Ni in Im-3m, at 4.5 GPa by LDA => computed band gap 0.00 eV [expt.: Ni (Fm-3m) at ambient pressure: band gap = 0 eV (a metal, no gap)]
WSSe, ultrathin sheet, uniaxial ε = +1% along the shortest lattice translation by r2SCAN => computed band gap 1.72 eV
orthorhombic-I hafnium dioxide, biaxial ε∥ = -0.8%, (001) plane by HSE06@PBE => computed band gap 5.86 eV [expt.: unstrained HfO2 (phase not stated): band gap = 5.8 eV]
HfSiC2 in P3m1, #156 by PBEsol => computed band gap 0.81 eV
PtNiGe2 in P21/m, #11, biaxial ε∥ = -0.5%, (001) plane by PBE => computed band gap 0.00 eV
InGa2Al3N6 in P3m1, #156, biaxial ε∥ = -0.8%, (10-10) plane by PBE0 => computed band gap 3.17 eV
LaPrCF in R3m by PBEsol => computed band gap 0.00 eV
Na2PtO2 in Immm, #71, biaxial ε∥ = -1.2%, (001) plane by HSE06@PBE => computed band gap 3.16 eV
Cd2ZnSe3 in P3m1, #156 by HSE06@PBE => computed band gap 1.49 eV [expt.: Cd2ZnSe3 (alloy, P63mc): band gap = 1.99 eV (295 K, photoluminescence)]
PbGe2C3 in P3m1, #156, lattice fixed to that of PbSi2C3 by PBE => computed band gap 0.85 eV
GaAl3N4 in Pm, +3.6% shear strain between [100] and [010] by HSE06+D3(BJ)-ATM => computed band gap 4.82 eV [expt.: Al0.75Ga0.25N (alloy, wurtzite, P63mc): band gap = 5.25 eV (film, 300 K, deep-UV photoluminescence)]
HfPtS2Se2 in Pm, #6 by GW (G₀W₀@PBE) => computed band gap 1.09 eV